Simulation summary

[rev-vdW-DF2] rhombohedral Ge₂SiC (space group R3̄m, No. 166), external pressure of 2 GPa: V/N = 17.8 Å3/atom
[DFT (LDA)] rock-salt LaP (space group Fm-3m): V/N = 26.2 Å3/atom [lab value: volume = 27.18 Å³/atom (diffraction)]
[PET-OMat-S+D3(BJ) (machine-learned potential)] orthorhombic Cs₂K₄I₅Br (space group Amm2, No. 38): V/N = 47.3 Å3/atom
[DFT-PBEsol] trigonal BaSr₂RuSb₂O₆ (space group P3m1, No. 156), (0001) biaxial strain, ε = +3%: V/N = 16.3 Å3/atom
[DFT (r2SCAN)] B2 TiAu (space group Pm3̄m, No. 221), external pressure of 7.5 GPa: V/N = 16.5 Å3/atom [lab value: TiAu (Pm-3m) at ambient pressure: volume = 17.23 Å³/atom (diffraction)]
[r²SCAN+rVV10] orthorhombic Ba₂SrY₃Ag₃Sn₃ (space group Imm2, No. 44), (100) biaxial strain, ε = +2%: V/N = 29.6 Å3/atom
[DFT (r2SCAN)] orthorhombic Ru₃Pd₃Al₅In (space group Cmm2, No. 35): V/N = 14.3 Å3/atom
[PET-OMat-S (machine-learned potential)] monoclinic V₅Au₇ (space group C2/m, No. 12): V/N = 16.0 Å3/atom